Simulation summary

Task: estimate the r2SCAN result for AlGa2PAs2 (P3m1, trigonal) ((11-20)-plane biaxial strain: -0.75%).
Answer: lattice constant a 3.943 Å, lattice constant c 9.627 Å, density 4.423 g/cm³, mean distance to the nearest neighbour 2.397 Å, shortest distance from Ga to its first shell of neighbours 2.361 Å and longest distance from Ga to its first shell of neighbours 2.433 Å

Q: What does PBEsol give for Cu6SnSi (Pmm2)?
A: The volume is 13 Å³ per atom.

Task: estimate the LDA result for Hg2Cd2S3Se (P3m1) (-0.5% biaxial strain in the (11-20) plane).
Answer: volume 25 Å³ per atom

Task: estimate the PBEsol result for TiSiC2 (Cm, monoclinic) (Pm site ordering, fraction of unlike pairs = 50%).
Answer: density 3.582 g/cm³ and mean distance to the nearest neighbour 1.927 Å

Task: estimate the vdW-DF-cx result for ordered Sn0.5Ge2.5V2 (Imm2, orthorhombic).
Answer: density of states within about 0.2 eV of the Fermi level 0.754 states/eV per atom

Q: What does PET-OMAD-S (machine-learned potential) give for Y2BiO2 (I4/mmm) (+0.75% biaxial strain in the (001) plane)?
A: The lowest optical phonon at the zone centre (negative if imaginary) is 58.31 cm⁻¹.

Task: estimate the MACE-MPA-0 (machine-learned potential) result for antiperovskite Ca3NSb.
Answer: volume 23 Å³ per atom
In experiments on it, the volume is 22.87 Å³/atom (diffraction).

Q: What does PBE give for Ni2CoGe6 (I4/mmm, tetragonal)?
A: The density of states within about 0.2 eV of the Fermi level is 0.411 states/eV per atom, the shear modulus (Hill average) is 34.40 GPa, the Young's modulus (Hill average) is 93.09 GPa, the elastic constant C11 is 152.6 GPa, the elastic constant C12 is 81.70 GPa and the elastic constant C13 is 83.04 GPa.

Task: estimate the PBEsol result for Al2ScYO6 (P2_1/c, monoclinic).
Answer: shortest distance from O to its first shell of neighbours 1.756 Å and longest distance from O to its first shell of neighbours 1.870 Å

Task: estimate the PBE result for TiYSO6 (P312, trigonal) (lattice parameters set to LaTiSO6 values).
Answer: mean distance to the nearest neighbour 1.904 Å and mean distance from the Y site to its 6 nearest neighbours 2.400 Å

Task: estimate the PET-OMat-S (machine-learned potential) result for ScIn4BAs5N (P3m1, trigonal) (remark: without LO-TO splitting).
Answer: highest zone-center phonon frequency 998 cm⁻¹

Q: What does PBE give for W5Nb (Cmmm)?
A: The theoretical band gap is 0.0 eV.

Task: estimate the PBEsol result for CoNi3Al4 (R-3m) (+1.5% biaxial strain in the (0001) plane).
Answer: volume 12 Å³ per atom

Task: estimate the PBEsol result for Ba2Ni5Ge4 (C2/m) (+0.8% biaxial strain in the (010) plane).
Answer: volume 19 Å³ per atom

Task: estimate the r2SCAN result for tetragonal BaO2 (I4/mmm) (remark: doubtful).
Answer: volume 17 Å³ per atom
Experiment gives it a volume of 16.33 Å³/atom (diffraction).

Task: estimate the MACE-MPA-0 (machine-learned potential) result for W2GaCuO8 (P2, monoclinic) ((001)-plane biaxial strain: -4.5%).
Answer: volume 11 Å³ per atom

Q: What does PBEsol give for SnGeSi2O8 (Immm) (at 12 GPa)?
A: The hole mass (harmonic mean over directions) is 1.255 m_e.

Q: What does LAK give for Cd4Mg3SeTe6 (Cm, monoclinic) (remark: doubtful: it includes the strain energy of another functional's geometry)?
A: The formation energy is -0.8 eV per atom.

Q: What does PBE give for WSe3 (tungsten triselenide) (P4/nmm, tetragonal)?
A: The formation energy is 0.1 eV per atom.

Task: estimate the SCAN result for Ni3Co3Fe2 (P-4m2, tetragonal).
Answer: density of states within about 0.2 eV of the Fermi level 0.639 states/eV per atom, spin polarisation near the Fermi level -54.18 % and largest spin moment on one atom 3.039 μB

Task: estimate the PBEsol result for rutile titanium(IV) oxide (P4_2/mnm, tetragonal) ((001)-plane biaxial strain: +2.4%).
Answer: energy relative to the unstrained cell 12.33 meV/atom and mean in-plane stress, positive in tension 8.000 GPa

Task: estimate the PBE result for wurtzite aluminium nitride.
Answer: mean electron effective mass 0.29 electron masses

Q: What does PBEsol give for Rb2CsScF6 (I4/m) (+1.2% biaxial strain in the (110) plane)?
A: The volume is 20 Å³ per atom.

Task: estimate the PBE+D3(BJ) result for an atomically thin sheet of ordered InSe0.5S0.5 (remark: doubtful).
Answer: electron affinity 4.4 eV

Q: What does PBE+D3(BJ) give for BiSb3SeTe5 (Cm, monoclinic)?
A: The volume is 31 Å³ per atom.

Task: estimate the rigid-ion Morse (force field) result for ordered Ge0.5Si0.5O2 (P6_3, hexagonal) ((0001)-plane biaxial strain: -0.5%) (remark: doubtful).
Answer: energy relative to the unstrained cell 0.667 meV/atom and mean in-plane stress, positive in tension -1.134 GPa

Q: What does MACE-MPA-0 (machine-learned potential) give for Al2Ga3N2As3 (R3m, rhombohedral)?
A: The lowest optical phonon at the zone centre (negative if imaginary) is 43.19 cm⁻¹.

Q: What does r2SCAN give for Al4P3As (Amm2)?
A: The volume is 21 Å³ per atom.

Q: What does PBE give for rock-salt baria (Fm-3m, cubic)?
A: The lattice constant a is 5.572 Å, the density is 5.886 g/cm³, the mean distance to the nearest neighbour is 2.786 Å and the shortest distance from Ba to another atom is 2.786 Å.
Experiment gives BaO (Fm-3m) a = 5.52 Å (sodium chloride structure, 298 K) and a density of 6.001 g/cm³ (rock salt, 296 K, X-ray density).

Q: What does PBEsol give for BiScO3 (P4mm)?
A: The formation energy is -2.4 eV per atom.

Task: estimate the MACE-MPA-0 (machine-learned potential) result for CuFeHf2O6 (R3) (remark: without LO-TO splitting).
Answer: highest zone-center phonon frequency 602 cm⁻¹

Task: estimate the PBEsol result for MoTiNa2O6 (P4/mmm, tetragonal).
Answer: formation energy -2.4 eV per atom